Task: estimate the DFT-r2SCAN result for HgZn3Se2Te2 (P3m1).
Answer: unit-cell edge length a 4.231 Å, unit cell dimension c 14.05 Å, density 6.175 g cm⁻³, average distance from each atom to its closest neighbor 2.564 Å, shortest Te–X distance (X in the first shell) 2.616 Å and maximum first-shell Te–neighbour separation r$_{max}$ 2.769 Å

Q: What does DFT-r2SCAN give for InGa$_{3}$AsSb$_{3}$ (Cm) (under 1.5 GPa pressure)?
A: The unit-cell edge length a is 6.223 Å, the lattice constant b is 5.438 Å, the unit cell dimension c is 10.79 Å, the density is 6.953 g cm⁻³, the average distance from each atom to its closest neighbor is 2.753 Å and the shortest Ga–X distance (X in the first shell) is 2.647 Å.

Task: estimate the DFT-r2SCAN result for Ag$_{3}$ZnAl$_{6}$ (P$\bar{3}$m1).
Answer: unit-cell edge length a 2.928 Å, unit cell dimension c 21.85 Å, density 5.640 g cm⁻³ and average distance from each atom to its closest neighbor 2.750 Å

Q: What does DFT-r2SCAN give for KO$_{4}$Cl (I$\bar{4}$2m)?
A: The unit-cell edge length a is 5.400 Å, the unit cell dimension c is 6.907 Å, the density is 2.284 g cm⁻³ and the average distance from each atom to its closest neighbor is 1.668 Å.
Measurements on KO4Cl (orthorhombic, Pnma) find a density of 2.52 g/cm³.

Q: What does DFT-r2SCAN give for InGa$_{2}$AlSb$_{4}$ (I$\bar{4}$) (uniaxial strain ∥ [110]: +2%)?
A: The unit-cell edge length a is 6.314 Å, the unit cell dimension c is 12.36 Å, the density is 5.181 g cm⁻³, the average distance from each atom to its closest neighbor is 2.685 Å, the shortest In–X distance (X in the first shell) is 2.818 Å and the maximum first-shell In–neighbour separation r$_{max}$ is 2.833 Å.

Q: What does DFT-r2SCAN give for antiperovskite Sr$_{3}$PbO?
A: The unit-cell edge length a is 5.167 Å, the density is 5.850 g cm⁻³, the average distance from each atom to its closest neighbor is 2.798 Å, the shortest Pb–X distance (X in the first shell) is 3.654 Å and the maximum first-shell Pb–neighbour separation r$_{max}$ is 3.654 Å.
As measured, it has a = 5.151 Å (cubic antiperovskite).

Task: estimate the DFT-r2SCAN result for V$_{2}$Sn (I4/mmm) (under 6 GPa pressure).
Answer: unit-cell edge length a 3.217 Å, unit cell dimension c 8.770 Å, density 8.070 g cm⁻³, average distance from each atom to its closest neighbor 2.616 Å, shortest V–X distance (X in the first shell) 2.544 Å and maximum first-shell V–neighbour separation r$_{max}$ 2.795 Å

Task: estimate the r2SCAN+D3(BJ) result for AlInSi2S6 (Cm).
Answer: unit-cell edge length a 12.12 Å, lattice constant b 3.465 Å, unit cell dimension c 9.938 Å, density 3.106 g cm⁻³, average distance from each atom to its closest neighbor 2.214 Å and β (conventional cell) 91.50 deg